First-principles data

ordered TlCl₀.₅I₀.₅ (Amm2), 2D form, 3 layers | GGA-PBEsol (remark: doubtful) | ionization energy 4.82 eV
Y2CoAgSb2 (R3m), (11-20) surface, 6.8 Å film | WC (remark: doubtful: it includes the strain energy of another functional's geometry) | surface energy 1.28 J/m2
AlYO₃ (R-3c) | GGA-PBE | volume 10.4 Å³/atom; vs measured: AlYO3 (P63/mmc): volume 12.34 Å³/atom (diffraction)
chalcopyrite ZnGeAs₂(110) surface (I-42d), 4.0 Å film | LDA | ionization energy 5.54 eV
PdTeSe (P3m1) | GGA-PBE | lattice constant a 3.956 Å | lattice constant c 5.017 Å | density 7.641 g/cm³ | mean distance to the nearest neighbour 2.634 Å | shortest distance between two atoms 2.609 Å
ordered In₀.₅Al₀.₅P₀.₅As₀.₅ (Pmm2), Hg on the Al site, 1 in 8 | PET-OMat-S (machine-learned potential) | substitution energy 1.70 eV
MgLi₃ (Fm-3m) | MEAM (force field) | shear modulus (Hill average) 6.17 GPa | Young's modulus (Hill average) 16.43 GPa | energy of mixing from Li and Mg in the Im-3m structure -41.92 meV/atom | Poisson's ratio (Hill average) 0.332
ordered Mg₀.₂Zn₀.₈O(100) surface (I-4), 14.4 Å film | GGA-PBEsol | electron affinity 4.87 eV; vs measured: Mg0.2Zn0.8O (P63mc): electron affinity 3.7 eV (film, UPS and UV-vis Tauc gap)